DFT (PBE) run on monoclinic lanthanum yttrium oxide LaY5O9 (Cm), -0.8% biaxial strain in the (001) plane (remark: doubtful) finished: harmonic mean of the directional hole effective masses = 3.401 m_0
DFT (PBEsol) run on trigonal scandium gallium aluminum nitride ScGaAl2N4 (P3m1) finished: B0 = 179 GPa
MACE-MPA-0 (machine-learned potential) run on rhombohedral ordered Ga0.25In0.75As (R3m) finished: atomic volume = 28.3 Å³/atom
DFT-LDA run on trigonal ordered W0.5Mo0.5O2 (P-3m1) (remark: doubtful: it includes the strain energy of another functional's geometry) finished: formation enthalpy = -2.28 eV per atom
PBE+D3(BJ) run on hexagonal tungsten vanadium sulfide W3VS8 (P-6m2), -0.75% biaxial strain in the (0001) plane finished: net spin moment = 0.06 μ_B/atom
DFT (PBEsol) run on orthorhombic Au-Cu-Sn compound AuCuSn8 (C222), -1% uniaxial strain along [100] (remark: doubtful: the k-mesh, or the interpolation on it, may be too coarse) finished: average strain perpendicular to the loading direction = 0.397 %
DFT (PBEsol) run on cubic La-Pb compound LaPb3 (Pm-3m) finished: atomic volume = 29.1 Å³/atom; vs expt.: volume 29.52 Å³/atom (diffraction)
PET-OMAD-S (machine-learned potential) run on InGa3Al4N8 (Cm), +1% uniaxial strain along [001] finished: atomic volume = 11.5 Å³/atom
DFT (PBE) run on triclinic potassium molybdenum sulfide KMoS2 (P-1), -1% uniaxial strain along [100] finished: atomic volume = 19.9 Å³/atom
DFT (PBEsol) run on cesium-I finished: atomic volume = 108.4 Å³/atom; vs expt.: volume 110.45 Å³/atom (5 K, diffraction)
PBE+D3(BJ) run on monoclinic hafnium platinum sulfide HfPtS4 (P2/m), +3% uniaxial strain along [100] finished: length of lattice vector a = 5.802 angstrom, lattice constant b = 3.581 angstrom, unit-cell edge length c = 5.843 angstrom, volumetric mass density = 6.870 g/cc, average nearest-neighbour interatomic distance = 2.443 angstrom, minimum distance from Pt to its nearest neighbors = 2.416 angstrom
SevenNet-0 (machine-learned potential) run on GeZn4O5 (R3m) finished: atomic volume = 13.1 Å³/atom
DFT-LDA run on tetragonal ordered W0.75Mo0.25O3 (P4mm), at 8 GPa finished: calculated E_gap = 0.21 eV
GW (G0W0 from PBE) run on cubic HfSiO4 (hafnium silicate) (F-43m) finished: calculated E_gap = 6.99 eV; vs expt.: HfSiO4 (amorphous): band gap 6.0 eV
RPBE run on BaPbOS (R3m) finished: atomic volume = 26.0 Å³/atom
r2SCAN+rVV10 run on orthorhombic PbBr2 (lead(II) bromide) (Cmce), +2% biaxial strain in the (001) plane finished: calculated E_gap = 2.78 eV; vs expt.: unstrained PbBr2 (Pnma): optical gap 3.93 eV (8 K, two-photon excitation spectroscopy)
DFT (PBEsol) run on MoAg (Pmma) finished: min. optical phonon freq. at Γ (imag. as negative) = -107.3 cm-1
HSE06@PBE run on monoclinic Ga3P2N (Cc), -2.4% uniaxial strain along [010] finished: calculated E_gap = 1.82 eV
DFT (PBE) run on marcasite-type RuAs2 (Pnnm) finished: volumetric mass density = 8.093 g/cc, average nearest-neighbour interatomic distance = 2.465 angstrom, length of lattice vector a = 5.483 angstrom, lattice constant b = 6.239 angstrom, unit-cell edge length c = 3.010 angstrom, ⟨d⟩ from the Ru site to its 6 NNs = 2.485 angstrom; vs expt.: density 8.364 g/cm³ (loellingite, 298 K), a = 5.428, b = 6.183, c = 2.969 Å (diffraction, on the paper's own axes)
MACE-MPA-0+D3(BJ) (machine-learned potential) run on orthorhombic Y2Se2HI (Pmm2) finished: atomic volume = 24.9 Å³/atom
PBE+rVV10L run on tetragonal W (tungsten) (I4/mmm) finished: atomic volume = 16.4 Å³/atom; vs expt.: W (Im-3m): volume 15.85 Å³/atom (298 K, diffraction)
DFT (PBEsol) run on hexagonal In-Bi compound In7Bi (P-6m2) finished: atomic volume = 26.2 Å³/atom
r2SCAN meta-GGA run on tetragonal manganese iron tin nitride Mn3Fe3Sn2N2 (P-4m2) finished: calculated E_gap = 0.00 eV
PET-OMat-S (machine-learned potential) run on orthorhombic La-Hf-Zr compound LaHf2Zr (Pmm2) finished: atomic volume = 25.4 Å³/atom
HSE06@PBE run on cubic calcium zirconate (Pm-3m) finished: calculated Eg (direct) = 5.655 eV
DFT-LDA run on H2NiSO5 (C2/c), -1% uniaxial strain along [001] finished: maximum site-projected spin moment = 1.597 Bohr magnetons
DFT (PBE) run on orthorhombic Pd-Ni-Sn compound PdNiSn2 (Pmc2_1) (remark: without LO-TO splitting) finished: highest optical phonon frequency at Γ = 200 cm-1
DFT-LDA run on monoclinic titanium platinum sulfide TiPtS4 (P2/m), on the lattice of HfPtS4 finished: calculated Eg (direct) = 0.349 eV
PBE+U run on triclinic titanium iron ruthenium oxide TiFeRuO5 (P-1) finished: net spin moment = 0.25 μ_B/atom
HSEsol run on Cd3Mg3SSe5 (P3m1) finished: calculated E_gap = 1.93 eV
DFT-LDA run on orthorhombic cesium yttrium cadmium selenide CsYCdSe3 (Cmcm) (remark: doubtful) finished: electron effective mass = 0.53 m_0
DFT (PBEsol) run on rhombohedral indium gallium oxide InGaO3 (R-3), +2.4% biaxial strain in the (0001) plane finished: electron effective mass = 0.16 m_0